| formula | symmetry | system | theory | result | lab value |
|---|---|---|---|---|---|
| GeTe | P2$_{1}$ | - | rVV10 | G$_{Hill}$ 14.07 GPa; Young's modulus E in the Hill approximation 36.21 GPa; polycrystalline Poisson's ratio ν (Hill average) 0.286 | GeTe (R3m): shear modulus 20 GPa (resonant ultrasound spectroscopy at room temperature), Young's modulus 50.9 GPa (resonant ultrasound spectroscopy at room temperature), Poisson's ratio 0.27 (resonant ultrasound spectroscopy at room temperature) |
| Ga$_{6}$Pt$_{3}$NiLa | P$\bar{6}$m2 | - | HSE06 | atomic volume 16.7 Å^3/atom | - |
| Bi$_{3}$Y$_{4}$ | I$\bar{4}$3d | - | r²SCAN | unit-cell parameter a 9.377 angstrom | - |
| Sr$_{2}$Ba$_{2}$LiB$_{3}$N$_{6}$ | Fmmm | - | PET-OMAD-S (machine-learned potential) | bulk modulus B$_{0}$ 70 GPa | - |
| SnHgSr | Cmc2$_{1}$ | Na at the Sr position (Na$_{Sr}$), 1/8 substitution | PBEsol | average DOS within approximately ±0.4 eV of the Fermi level 0.186 states/eV per atom | - |
| In$_{3}$Sc$_{2}$N$_{5}$ | R3m | (11$\bar{2}$0) face, t$_{film}$ = 7.0 Å | r²SCAN | ionisation energy 4.62 eV | - |
| ZrAg$_{3}$KSeS$_{3}$ | R3m | - | r²SCAN | ρ 4.281 g/cm^3; avg. NN distance r$_{NN}$ 2.570 angstrom; unit-cell parameter a 9.187 angstrom; lattice constant c 10.01 angstrom; Se–neighbour distance averaged over the 5 closest atoms 2.800 angstrom; S–neighbour distance averaged over the 5 closest atoms 2.666 angstrom | - |
| Ni$_{3}$Rh$_{4}$Pt | Pmm2 | - | r²SCAN+rVV10 | average DOS within approximately ±0.4 eV of the Fermi level 1.188 states/eV per atom; spin polarization ratio near the Fermi energy -22.43 %; highest spin magnetic moment among all atomic sites 0.975 μB | - |